KCaAl2F9 (C2221): calculated and measured properties

Volume
- calculated, DFT (r2SCAN): 12.66 Å³/atom
- expt.: 12.83 Å³/atom (diffraction)